Simulation summary

Calculations on Sr at the Al position (SrAl) in wurtzite AlN (charge -1, atom: Al with 4 N at 1.82 to 1.92 Å, 3.2 Å from the defect) with DFT (r2SCAN) yield a QTAIM atomic charge of Al in the ground state of 2.39 e and a defect-induced change in the Bader charge on aluminum of -0.01 e. Calculations on the reaction [C2H3O2]* + Ru(C6H6)(chd) → [C2H3O2]Ru(C6H6)* + chd (Ru(C6H6)(chd) = (benzene)(1,3-cyclohexadiene)ruthenium) at a full inhibitor layer of acetic acid (bound by AcOH → C2H3O2* + ½ H2; 5.6 per nm²) on bare TiN(100) slab (1.78 nm² cell) with optB88-vdW//r2SCAN+rVV10 (remark: not checked against measurements; a higher saddle may lie on the way; from a constrained structure, not a true saddle; the constraint may raise the top) yield an apparent barrier (transition state vs. separated reactants) of 3.68 eV and an Ea from the adsorbed state of 4.37 eV. Calculations on a free-standing 2.26 nm thick (110) film of CuAl2 (I4/mcm) (21 atomic layers, both faces Al-terminated and cut 1.35 Å above the next Al layer) with DFT (r2SCAN) (remark: not checked against measurements) yield an energy per atom relative to the bulk crystal at 0 K (excess atoms referenced to Al metal) of 0.089 eV atom⁻¹ and a surface energy per nominal area at 0 K (excess atoms referenced to Al metal) of 1.13 J/m^2. Calculations on one added water molecule (whole or as two hydroxyls) in amorphous In-Zn oxide (In:Zn = 1:1) (at a site beside a void where it rests at charge 0 as two hydroxyls, with O bonded to In at 2.12 Å, Zn at 2.16 Å, Zn at 2.29 Å, and O bonded to Zn at 2.04 Å, In at 2.29 Å, In at 2.33 Å) with hybrid DFT (HSE06) (remark: a learned potential made the glass; not checked against measurements, and a related check on crystals missed; one site in one model; includes a lasting rearrangement of the glass) yield an energy of the hydroxyl pair with respect to the undissociated molecule of -0.53 eV. With hybrid DFT (HSE06), we obtain for H interstitial in amorphous In-Ga-O (In:Ga = 3:1) (180-atom sample no. 4, Fermi level at the conduction band minimum, against ½H2) (remark: a learned potential made the glass; not checked against measurements; the trap may ionise in a larger cell) a formation energy at the energetically preferred site for a hydroxyl beside a pair of trapped electrons, net charge -1 of 0.61 eV. With hybrid DFT (HSE06), we obtain for interstitial O in amorphous Ga-Zn oxide (Ga:Zn = 1:2) (at a site where it rests at charge 0 as a peroxide ion, with O bonded to Ga at 1.89 Å, Zn at 2.03 Å, and O bonded to Zn at 2.05 Å, Zn at 2.23 Å, Zn at 2.24 Å, Fermi level at the conduction band minimum, against ½O2) (remark: a learned potential made the glass; not checked against measurements, and a related check on crystals missed; a single hole may be bound too weakly; one site in one model) a charged-state formation energy (q = -1) of -0.59 eV. With DFT (r2SCAN), we obtain for 2D NbOI2 (monolayer, NbOI2 prototype) (at -2% strain along the metal-oxygen chain axis with the other axis held, relaxed from a polar start) (remark: the same calculation in r2SCAN+rVV10 missed its lab check; it has no polar well) a polar displacement of the metals along the metal-oxygen chain axis of 0.001 Å. Calculations on the band of the O-H stretch of OH bonded to two In (one mode per cell) at the reacting site before the step O-H* + MoO2Cl2 → O-MoO2Cl* + HCl on (111)-oriented bixbyite In2O3 with a hydroxylated surface (bridging OH: 3.4 nm⁻²) (1.8 nm² cell) with rev-vdW-DF2 (remark: such values missed their lab check in r2SCAN+rVV10) yield a wave number (harmonic) of 3669 cm-1. With r2SCAN on r2SCAN+rVV10 geometries, we obtain for a free-standing (-101) slab of monoclinic (P21/c) ZrO2 with 8 cation layers (with 2 × (O replaced by 2 F) on each face per 35 Å² cell) (remark: not checked against measurements) a γ_surf (mean of both faces, relative to the crystal and free HF and H2O at 0 K) of -0.57 J/m^2, an excess energy over the bulk monoclinic (P21/c) polymorph and free HF and H2O molecules at 0 K of -156.7 meV per cation, an E(products) − E(reactants) per O replaced by 2 F when the clean slab reacts with HF and liberates H2O of -2.245 eV and an absolute vacuum-level difference between the two surfaces of 0.00 eV. Calculations on the gas-phase reaction GaMe2(iPr) → GaHMe2 + propene with CCSD(T)//PBE0-D3(BJ) (remark: the same calculation in ωB97M-V missed its lab check) yield a one-step enthalpic barrier at 298 K of 145.1 kJ mol⁻¹. With binary-encounter-Bethe (BEB) theory on Hartree-Fock orbitals with an ωB97M-V threshold, we obtain for gaseous ZrHF2 (name: difluorohydridozirconium) (remark: not checked against measurements; Hartree-Fock's electronic state may differ from DFT's) a total electron-impact ionization cross section at 70 eV of 6.26 Å², a total electron-impact ionization cross section at 100 eV of 6.39 Å², a total electron-impact ionization cross section at 200 eV of 5.50 Å², a total electron-impact ionization cross section at 500 eV of 3.48 Å² and a total electron-impact ionization cross section at 1000 eV of 2.18 Å². Calculations on tetragonal Al3Zr with RPBE//rev-vdW-DF2 yield an enthalpy of formation of -0.48 eV atom⁻¹. In the lab, Al3Zr (I4/mmm) shows a formation enthalpy of -206.4 kJ/mol, or -0.5348 eV/atom (D023 tetragonal (tI16), 298 K, solution calorimetry in liquid Al). With LAK + Boltzmann transport with a constant mean free path, we obtain for nickel boride (Ni2B) (I4/mcm) (r2SCAN structure) (remark: the same calculation in r2SCAN missed its lab check) an apparent carrier concentration from the magnitude of the mean Hall coefficient at 295 K of 13.6 ×10²² cm⁻³ and a Hall mobility per nm of mean free path at 295 K of 0.590 cm2/V·s. With HSE06 ΔSCF on r2SCAN geometries, we obtain for an In atom (with a share of the trapped electrons; neighbours O at 2.14, 2.22 and 2.27 Å; nearest metal Zn at 2.80 Å; 3.99 Å from the defect) at interstitial H (charge -1; as a hydroxyl; nearest metals Ga at 2.3 Å, Zn at 2.6 Å, Ga at 2.7 Å, Ga at 3.0 Å and In at 3.6 Å) in InGaZnO4 in a low-density amorphous state at 5.24 g/cm³ (remark: not checked against measurements; a learned potential made the glass; metals trap two of the electrons, and in HSE06 such forms are almost never as stable as charge +1; without the cell's charged background, about 0.2 eV higher per unit of positive charge) a core-electron binding energy shift ΔCEBE of In 3d from the In mean in the defect-free film of -0.23 eV. Calculations on the dissociation of an isolated IrO2 molecule into IrO and O⁻ upon capture of a free electron with PBE0-D3(BJ)//ωB97X-D3(BJ) (remark: not checked against measurements; includes a large, rough spin-orbit shift; a ground state's spin is unsure) yield a reaction threshold energy from thermochemistry at 0 K of 3.91 eV. Calculations on the gas-phase reaction AlHBr2 → AlBr + HBr with PBE0-D3(BJ) yield an abs(ν_imag) at the TS of 864 cm-1, a breaking Al-H bond distance at the TS of 1.701 Å, a breaking Al-Br bond distance at the TS of 2.689 Å and a dTS(Br-H), forming bond of 1.787 Å. With transition-state theory on r2SCAN+rVV10, we obtain for the reaction O-H* + MoCl5 → O-MoCl4* + HCl on Cu2O(100) slab with 5.6 bridge-bonded OH per nm² (native Cu oxide model) (1.43 nm² cell, gas at 10 Pa) (remark: this method missed its lab check on sticking probabilities; a lower path may exist; an electron probably moves on adsorption; includes a rearrangement of the surface) a log10 of the net rate per site in s⁻¹ at 150 °C, ignoring competing reactions of 4.2, a log10 of the net rate per site in s⁻¹ at 250 °C, ignoring competing reactions of 4.1, a log10 of the net rate per site in s⁻¹ at 350 °C, ignoring competing reactions of 4.1 and a log10 of the net rate per site in s⁻¹ at 450 °C, ignoring competing reactions of 4.1. With rev-vdW-DF2, we obtain for the reaction CHCHCHCHC* + O* → CHCCHCHC* + OH* on W(110) (remark: this method missed its lab check) a transition-state energy relative to the separately adsorbed reactants of 1.51 eV. Calculations on Mg on Ga's site in zinc-blende GaSb (F-43m) (charge -1, no free-carrier scattering, 1e20 defects/cm³) with r2SCAN + T-matrix and Boltzmann transport (remark: this method missed its lab check on dopants that give free carriers; the defect's scattering is probably a little low) yield an avg. phonon-defect scattering rate (ΔIFC only, f = 0.5 THz) of 0.069 ns⁻¹, an avg. phonon-defect scattering rate (ΔIFC only, f = 1 THz) of 2.1 ns⁻¹, an avg. phonon-defect scattering rate (ΔIFC only, f = 1.5 THz) of 54 ns⁻¹, an avg. phonon-defect scattering rate (ΔIFC only, f = 2 THz) of 32 ns⁻¹ and an avg. phonon-defect scattering rate (ΔIFC only, f = 3 THz) of 2.0 ns⁻¹. Calculations on C trapped at a vacancy of Al in CoAl (Pm-3m) (C next to 4 Co and 1 Al, including the vacancy's formation, C taken from diamond, removed Al referred to the pure element) with RPBE on rescaled r2SCAN geometries (remark: not checked against measurements; run without spin, though r2SCAN would give the crystal moments) yield an E_sol (no ZPE) of 4.03 eV. Calculations on the reaction O-Sn(NMe2)3* + OH → O-Sn(NMe2)2(NMeCH2)* + H2O (hydrogen abstraction by a radical; following O-H* + Sn(NMe2)4 → O-Sn(NMe2)3* + HNMe2; the grafted Sn is bonded to one O of the surface) on SiO2(101) surface (α-cristobalite) bearing 4.9 OH/nm² as single silanols (1.63 nm² cell) with RPBE//r2SCAN+rVV10 (remark: not checked against measurements) yield a net reaction energy including product desorption, from separated reactants to separated products of -1.34 eV, a reaction energy at the most stable site found, from separated reactants to separated products of -1.69 eV, a reaction energy excluding product desorption (separated reactants to adsorbed products) of -1.35 eV and a product desorption energy of 0.00 eV. With rev-vdW-DF2//r2SCAN+rVV10, we obtain for the reaction HfCl4 → HfCl3* + Cl* at a full inhibitor layer of pyrrole (bound by pyrrole → C4H4N* + ½ H2; 4.0 per nm²) on bare Cu(111) (1.48 nm² cell) (remark: not checked against measurements; an unconfirmed saddle; the inhibitors move aside, over an unknown barrier) an apparent barrier (transition state vs. separated reactants) of -0.50 eV, an Ea from the adsorbed state of 0.41 eV and an increase in TS energy caused by the inhibitor, relative to the uninhibited surface, each at its best site of 0.14 eV. Calculations on the gas-phase reaction Nb2Cl10 → 2 NbCl5 with rev-vdW-DF2//PBE0-D3(BJ) (remark: not checked against measurements) yield a Δ_dissH(298 K) of 40.6 kJ mol⁻¹. With PBEsol on r2SCAN geometries, we obtain for the model's only O atom bonded to three Zr and one Ti in the monoclinic ZrO2(010) in a stack of monoclinic ZrO2(010) between TiN(001) electrodes with 5.5 more O per nm² (remark: atoms' shifts narrowly missed their lab check; one small model of the interface; the shift's zero is unsure by a few tenths of an eV) an initial-state O 1s binding-energy shift (relative to the mean line 3 to 5.5 Å from the metal in the monoclinic ZrO2(010)) of 0.10 eV. Calculations on the formation of adsorbed 1,3-cyclohexadiene and H* from cyclo[CH2CH2CH2CHCHCH]* on Ni(111) (chd: 1,3-cyclohexadiene) with rev-vdW-DF2 (remark: this method missed its lab check) yield an energy barrier for the surface reaction from the adsorbed initial state of 0.55 eV. Calculations on the 180° DW on (10-10) in wurtzite-type Al0.667Sc0.333N (the zigzag inversion boundary IDB*, one random arrangement of 216 sites) with LDA on r2SCAN+rVV10 geometries (remark: not checked against measurements) yield a domain-wall energy of 164 mJ/m² and an average Peierls-type barrier for one-step motion of a flat domain wall of 320 mJ/m². Calculations on a free-standing (100) film of 3 cation layers cut from β (C2/m) Ga2O3 (indexed on a 12.2 × 3.0 × 5.8 Å cell, bare) with r2SCAN+rVV10 (remark: not checked against measurements) yield an interlayer spacing between cation layers 1 and 2 (numbered from the surface with the higher vacuum level) of 3.083 Å and an interlayer spacing between cation layers 2 and 3 (numbered from the surface with the higher vacuum level) of 2.973 Å. Calculations on the O–Ge complex (OC–GeC) in C (Fd-3m) (in its lowest form at each charge) with hybrid DFT (HSE06) yield a change in charged-state formation energy at EF = VBM, q = -1, hydrostatic ΔV/V = -1.5% of 618 meV, a change in charged-state formation energy at EF = VBM, q = -1, hydrostatic ΔV/V = +1.5% of -607 meV, a formation energy relative to the unstrained crystal at -2% biaxial strain in the (001) plane, most stable orientation, defect charge -1, Fermi energy at the valence band edge of 1007 meV, a formation energy relative to the unstrained crystal at +2% biaxial strain in the (001) plane, most stable orientation, defect charge -1, Fermi energy at the valence band edge of -1837 meV, an E_form(ε = -1%) − E_form(ε = 0), uniaxial σ ∥ [110], q = -1, EF = EV, lowest-energy orientation of 3 meV and an E_form(ε = +1%) − E_form(ε = 0), uniaxial σ ∥ [110], q = -1, EF = EV, lowest-energy orientation of -647 meV. Calculations on gaseous RuH(dmbd)(NH2)(CO)2 (dmbd: 2,3-dimethylbutadiene) with ωB97X-V (remark: a species has a lower, rearranged form) yield a magnitude of the dipole moment of 3.31 D. Calculations on an O atom (bonded to 4 In; 3.11 Å from the defect) at an O vacancy (charge 0; the missing O was bonded to 3 In and 1 Zn; nearest metals In at 1.8 Å, Zn at 2.4 Å, In at 2.6 Å, In at 2.7 Å and In at 3.0 Å) in amorphous In-Zn mixed oxide with a molar In-to-Zn ratio of 5:1 with HSE06 on r2SCAN geometries (remark: such values missed their lab check; a learned potential made the glass; it may ionize in a larger cell) yield a ¹⁷O C_Q of 1.28 MHz. With rev-vdW-DF2//r2SCAN+rVV10, we obtain for the reaction MoOCl4 → MoOCl3* + Cl* at a full inhibitor layer of acetylacetone (enol) (bound by Hacac → C5H7O2* + ½ H2; 3.3 per nm²) on clean Mo(110) surface (1.54 nm² cell) (remark: not checked against measurements; an unconfirmed saddle; the adsorbed precursor is ionized, so this holds only at about one per cell) an Ea from the adsorbed state of 1.08 eV. Calculations on the reaction Rh(EtCp)(CO)2(g) + 5/4 O2(g) → Rh(s) + cyclo[C(CHCH3)CHCHCHCH](g) + 2 CO2(g) + 1/2 H2O(g) with optB88-vdW//rev-vdW-DF2 (remark: this method missed its lab check, putting depositions too far uphill) yield an electronic contribution to the reaction energy of -5.05 eV, a reaction free energy at 200 °C with each gas at 1 bar of -5.80 eV, a reaction free energy at 300 °C with each gas at 1 bar of -5.95 eV and a reaction free energy at 400 °C with each gas at 1 bar of -6.10 eV.